Crystal; Space group; Case; Method; Remark; Result; experimental value
LiAlO2; P41212; N substituting for O, 12.5% N; mBJ; -; "net spin magnetic moment per cell 1 μB; largest on-site spin moment 0.561 μB"; -
ScGe2SbS5; #156; freestanding sheet, number of layers: 1; LDA; -; electron band mass 1.23 mₑ; -
Co4NiSi10; #2; gold replacing cobalt (AuCo) (site 2 of 2), 1 of 8 replaced; PBE; -; "cell parameter a 3.834 Å; b 6.646 Å; unit-cell edge length c 8.600 Å; avg. dopant–NN distance (8 neighbors) 2.530 Å; volume change per atom 3.381 %"; -
silicon-II; -; substitutional lead (PbSi), 1 of 32 replaced; vdW-DF-cx; doubtful: it includes the strain energy of another functional's geometry; ΔE_sub 1.15 eV; -
cubic aluminum antimonide; -; neutral antisite antimony on the aluminum sublattice (SbAl), in the aluminum-rich limit, using a cell of 32 atoms; LAK; doubtful: it includes the strain energy of another functional's geometry; formation energy 2.76 eV; -
MnP-type nickel monosilicide; #62; (100)-oriented surface, 7.7 Å thick; r2SCAN+rVV10; -; N(E) within ~0.2 eV of E_F 0.514 states/eV per atom; -
ordered Ga0.5Al0.5N; #156; (11-20)-oriented surface, 7.9 Å thick; SevenNet-0 (machine-learned potential); -; E_surf 1.91 J m-2; -
TiPdGe; P-62m; (10-10) surface, 18.9 Å film; CHGNet 0.3.0 (machine-learned potential); -; E_surf 0.86 J m-2; -
zirconium oxide; #29; (100)-oriented surface, 5.3 Å thick; PBE; -; E_surf 1.01 J m-2; ZrO2 (monoclinic, P21/c): mean surface energy = 3.4 J/m² (surface enthalpy, anhydrous surface, averaged over facets, calorimetry on nanoparticles)
MgCuAs; #129; -; PBEsol; -; calculated bandgap 0.00 eV; -
KIn2Ga2; I4/mmm; -; PBEsol; -; heat of formation -0.16 eV per atom; -
ordered In0.8Al0.2P; #8; arsenic replacing phosphorus (AsP) (site 1 of 5), 1 of 15 replaced; PBE; -; "calculated largest energy gap near the Fermi level 0.696 eV; calculated E_LUMO − E_HOMO 0.696 eV"; In0.8Al0.2P (P63mc): band gap = 1.8 eV (nanostructure, 300 K, broad cathodoluminescence peak assigned to the shell)